DFT results

At the DFT-PBEsol level, D022 TiAl3 (space group I4/mmm) shows a phonon contribution to the basal-plane electrical resistivity at 300 K of 9.652 micro-ohm cm, a ρc (phonon-limited, 300 K) of 10.46 micro-ohm cm, a total EPC strength λ of 0.161 and a mean free path le of conduction electrons at 300 K of 15.43 nm. Experiment gives TiAl3 (I4/mmm) a resistivity of 20 μΩ cm (film, approximate value).
At the MS2 level, KI (space group Fm-3m) (at 1 GPa) shows a V/N of 41.5 A^3/atom. As measured, KI (Fm-3m) at ambient pressure has a volume of 43.78 Å³/atom (diffraction).
According to DFT-PBEsol, Ti2CS (space group P63/mmc) (at 2.5 GPa) has a unit-cell parameter a of 3.153 Å, a unit cell dimension c of 11.10 Å, a theoretical density of 4.860 g/cc, a nearest-neighbor distance averaged over all atoms of 2.215 Å, a smallest first-neighbour distance of sulfur of 2.467 Å and a maximum first-shell bond length around sulfur of 2.467 Å. Experiment gives Ti2CS (211 MAX phase, P63/mmc) at ambient pressure a = 3.216, c = 11.22 Å. Experiment gives Ti2CS (P63/mmc) at ambient pressure a density of 4.6 g/cm³ (polycrystal, spark plasma sintered).
According to DFT-PBE, cubic Hf₃NbC₄ (space group Pm3̄m, no. 221) (remark: doubtful) has a density of electronic states g(E) within roughly 0.4 eV on either side of the Fermi level of 0.216 states/eV per atom.
At the vdW-DF-C09 level, cubic CaPb₃Se₄ (space group Pm3̄m, no. 221) shows a ΔEf of -1.01 eV per atom.
At the DFT-HSE06 level, trigonal B₂NP (space group P3m1, no. 156) (at 3 gigapascals) shows a computed direct band gap of 1.956 eV.
At the DFT-PBEsol level, tetragonal WGeTa (space group I4mm, no. 107) shows a θD^el of 306.7 K.
According to MACE-MPA-0 (machine-learned potential), rutile-type IrO₂ has a lowest zone-center optical phonon frequency (negative if imaginary) of 132.2 1/cm.